At the r2SCAN+rVV10 level, Ta2MoSe4Te2 [P3m1] ((0001) plane strained biaxially by +1.5%) shows an atomic volume of 25 Å3/atom.
According to PET-MAD-S 1.6 (machine-learned potential), BeK2SiTeSe3 [P1] has an atomic volume of 28 Å3/atom.
Measurements on C12H10Cl2HgN2O4 (P-1) find a volume of 11.63 Å³/atom (298 K, diffraction). According to SevenNet-0+D3(BJ) (machine-learned potential), C12H10Cl2HgN2O4 [P-1] (remark: doubtful: it relaxed to a cell whose proportions differ from the given one's by over 8%) has an atomic volume of 12 Å3/atom.
According to SCAN+rVV10, Sn2STe [Amm2] has an atomic volume of 28 Å3/atom.
At the r2SCAN level, Li2NiPbO4 [P2/m] shows an atomic volume of 10 Å3/atom.
When Sr2Nb2O7 (Cmc21) is measured, the volume is 13.58 Å³/atom (diffraction). At the PBEsol level, strontium pyroniobate [Cmc2_1] shows an atomic volume of 14 Å3/atom.
According to GFN1-xTB (tight binding), RhPd8 [I4/mmm] ((001) plane strained biaxially by +0.75%) has an atomic volume of 16 Å3/atom.
According to OFR2, Mg3TeSe2 [Immm] ((010) plane strained biaxially by +2%) has an atomic volume of 22 Å3/atom.
According to HSE06, LaZrNbO6 [P-31c] has an atomic volume of 14 Å3/atom.
According to MACE-MPA-0 (machine-learned potential), FeCoNi6 [Cmcm] ((010) plane strained biaxially by +1%) has an atomic volume of 11 Å3/atom.
At the LDA level, Li4HfS4 [I-42m] shows an atomic volume of 20 Å3/atom.
According to r2SCAN, Ta3ZnN [Cmcm] (under an applied pressure of 4 GPa) has an atomic volume of 14 Å3/atom.
At the r2SCAN level, Ba2LiAuIn4 [Amm2] shows an atomic volume of 29 Å3/atom.
At the PBEsol level, NaScAs2O7 [C2] ((001) plane strained biaxially by -1%) shows an atomic volume of 13 Å3/atom.
According to r2SCAN, CaRuO4 [I4_1/amd] has an atomic volume of 15 Å3/atom.
At the PBEsol level, ilmenite-type ZnTiO3 [R-3] (+3% biaxial strain in the (0001) plane) shows an atomic volume of 11 Å3/atom.
According to PBEsol, Hf2TiNb3C2 [P3m1] has an atomic volume of 16 Å3/atom.
At the LDA level, LiSc4Ru2 [R-3m] shows an atomic volume of 18 Å3/atom.
At the PBEsol level, MnFe8Co3Pd4 [P4mm] shows an atomic volume of 12 Å3/atom.
At the PET-OMat-S (machine-learned potential) level, TaCo4Al5 [P4/mmm] shows an atomic volume of 13 Å3/atom.
At the PBE+U level, Sr3Ru2FeO9 [Cmcm] shows an atomic volume of 13 Å3/atom.
At the Stillinger-Weber (force field) level, Hg3ZnS2Se2 [P3m1] (uniaxially strained by +0.5% along [1-100]) shows an atomic volume of 25 Å3/atom.
According to PET-OMat-S (machine-learned potential), BeZnSe2 [Cm] (uniaxially strained by +1.6% along [010]) has an atomic volume of 20 Å3/atom.
At the rev-vdW-DF2 level, SeOCl2 [P21/m] (at 1 GPa) shows an atomic volume of 22 Å3/atom.